DFT results

Calculations on selenospinel CuRh$_2$Se$_4$ (biaxially strained by -0.8% in the (001) plane) with MACE-MPA-0 (machine-learned potential) yield a mean atomic volume of 20 Å³/atom. With MACE-MPA-0+D3(BJ) (machine-learned potential), we obtain for monoclinic Br4 Ge1 (P2$_1$/c) a mean atomic volume of 36 Å³/atom. In the lab, it shows a volume of 34.68 Å³/atom (93 K, diffraction). Calculations on Fe3Co3Ga2C (P4mm) (-1% biaxial strain in the (001) plane) with PET-OMat-S (machine-learned potential) yield a strain energy per atom of 1.663 meV per atom and an average in-plane stress (tensile positive) of -2.314 GPa. With DFT-PBE, we obtain for rhombohedral Pb3 Se4 Zn1 (R$\bar{3}$m) (remark: doubtful: the gap is so narrow that the bands may be inverted) an orientationally averaged effective hole mass (harmonic average) of 0.126 m_0. With MACE-MPA-0 (machine-learned potential), we obtain for ReAl6 (Cmcm) a mean atomic volume of 16 Å³/atom. Calculations on monoclinic Ge1 O3 Sn1 (C2/m) with rev-vdW-DF2 yield an orientationally averaged effective hole mass (harmonic average) of 0.489 m_0. Calculations on InCrO3 (Pna21) with PW91 yield an electron effective mass of 0.34 m_0. Calculations on trigonal Al2 F1 O4 V1 (P3$_2$) with PBE+U yield a net magnetization of 0.2 μ_B/atom. Calculations on monoclinic Al1 Ga1 N8 Y6 (C2/m) with DFT (LDA) (remark: doubtful: it includes the strain energy of another functional's geometry) yield a formation energy per atom of -1.7 eV per atom. With MACE-MPA-0 (machine-learned potential), we obtain for wurtzite AlSb (P6$_3$mc) (biaxially strained by +2.4% in the (11$\bar{2}$0) plane) a mean atomic volume of 31 Å³/atom. Experiment gives unstrained AlSb (F-43m) a volume of 28.86 Å³/atom (diffraction). With DFT-PBE, we obtain for matlockite-type BaFCl (P = 1.5 GPa) a mean atomic volume of 23 Å³/atom. Experimentally, BaFCl (P4/nmm) at ambient pressure has a volume of 23.56 Å³/atom (diffraction). With DFT-PBEsol, we obtain for natisite-type Li$_2$TiGeO$_5$ (P = 5 GPa) an orientationally averaged effective hole mass (harmonic average) of 1.450 m_0. Calculations on hexagonal C2 Ge1 Si1 (P$\bar{6}$m2) with r²SCAN+D3(BJ) yield a calculated E$_g$^dir of 1.931 eV. With DFT-PBE, we obtain for a sheet of SnZrS2Te2 a near-Fermi-level density of states (DOS, window half-width ≈ 0.2 eV) of 0.284 states/eV per atom. With hybrid DFT (HSE06), we obtain for an isolated sheet of Ge1 S4 Sb2 (remark: doubtful) an E$_{vac}$ − E$_{CBM}$ of 4.8 eV. With DFT-PBE, we obtain for In2GaAsSb2 (Imm2) (+2.25% uniaxial strain along [010], other dimensions held) an average nearest-neighbor distance of 2.680 Å, a shortest Sb–neighbor distance in the first coordination shell of 2.717 Å and a first-shell Sb bond distance (max.) of 2.904 Å. Calculations on GaAlSb2 (P3m1) with revPBE (remark: doubtful: the gap is so narrow that the bands may be crossed or inverted) yield a calculated band gap E$_g$ of 0.1 eV. With DFT-PBEsol, we obtain for Ga3AlP4 (P3m1) (+2% uniaxial strain along [0001], other dimensions held) a minimum optical phonon frequency ω$_{min}$ at the Γ point (imaginary modes negative) of 63.25 1/cm, an orientationally averaged electronic relative permittivity ε$_r$,∞ of 10.03 and a n$_∞$ (orientational average) of 3.167. Calculations on tetragonal H2 Li1 N1 (I$\bar{4}$) with vdW-DF-C09 yield a formation energy per atom of -0.7 eV per atom. When it is measured, the formation enthalpy is -179.6 kJ/mol. With DFT-PBE, we obtain for RhCuAl (Fmmm) (remark: doubtful) a near-Fermi-level density of states (DOS, window half-width ≈ 0.2 eV) of 0.615 states/eV per atom. With DFT-PBEsol, we obtain for monoclinic Mo1 Si4 W1 (P2) (uniaxial [100] strain of +1.5%) an a of 4.643 Å, a lattice parameter b of 6.562 Å, a lattice parameter c of 7.920 Å, a density of 8.095 g cm⁻³, an average nearest-neighbor distance of 2.553 Å and a shortest Si–neighbor distance in the first coordination shell of 2.546 Å. Calculations on tetragonal Fe1 La1 Pt1 Sn2 (I$\bar{4}$m2) with DFT (r2SCAN) yield a near-Fermi-level density of states (DOS, window half-width ≈ 0.2 eV) of 0.408 states/eV per atom, a degree of spin polarisation around E$_F$ of -4.87 % and a maximum local spin moment of 2.819 Bohr magnetons. Calculations on tetragonal Ga2 P1 Sb1 (P$\bar{4}$m2) (in the unit cell of Ga$_2$PAs) with DFT-PBE yield a calculated E$_g$^dir of 0.321 eV. Calculations on TiNbMoSi6 (P2) (+2.25% biaxial strain in the (001) plane) with DFT (r2SCAN) yield a first-shell Ti bond distance (max.) of 2.866 Å and a (001) out-of-plane strain of -0.852 %.